Computed values

compound  symmetry  system  measured  theory  remark  result
ordered Pb2CdO2Br0.5Cl1.5  P1  -  -  B3PW91  doubtful: it includes the strain energy of another functional's geometry  mixing energy relative to Pb2CdO2Cl2 and Pb2CdO2Br2 in the C2/m structure 1.131 meV per atom
ordered SrSe0.8Te0.2  I4/m  -  -  BEEF-vdW  -  harmonic mean of the directional hole effective masses 0.443 m₀
GaCoRuGe  F-43m  Si-for-Ga substitution, 1 in 8  -  DFT (PBEsol)  -  density of electronic states g(E) within roughly 0.4 eV on either side of the Fermi level 0.523 states/eV per atom
Zr8Sc  -  (10-10)-cut slab, about 7 Å thick ({11-20} on the underlying hexagonal axes)  -  hybrid DFT (HSE06)  -  density of electronic states g(E) within roughly 0.2 eV on either side of the Fermi level 1.123 states/eV per atom
CdF2  P42/mnm  (110)-oriented surface, 18.1 Å film  bulk CdF2 (Fm-3m): smallest direct gap 8.7 eV  DFT (r2SCAN)  -  theoretical direct band gap 3.040 eV
TiPt3Se8  P-3m1  neutral Se-on-Pt antisite (site 2 of 2), 36-atom cell  -  r²SCAN+D3(BJ)  -  mean radial displacement of the defect's first coordination shell (positive outward) 0.129 Å; displacement d_max of the most displaced host atom 0.141 Å
TaWSSe3  P3m1  neutral W vacancy (next to 6 Se), 36-atom cell  -  v2-sregTM  -  density of electronic states g(E) within roughly 0.4 eV on either side of the Fermi level 0.569 states/eV per atom
SnW3S4Se4  Pm  neutral vacancy on the Se sublattice (site 1 of 4), 24-atom cell, from the pure elements  -  hybrid DFT (HSE06)  doubtful: it includes the strain energy of another functional's geometry  E_f 0.73 eV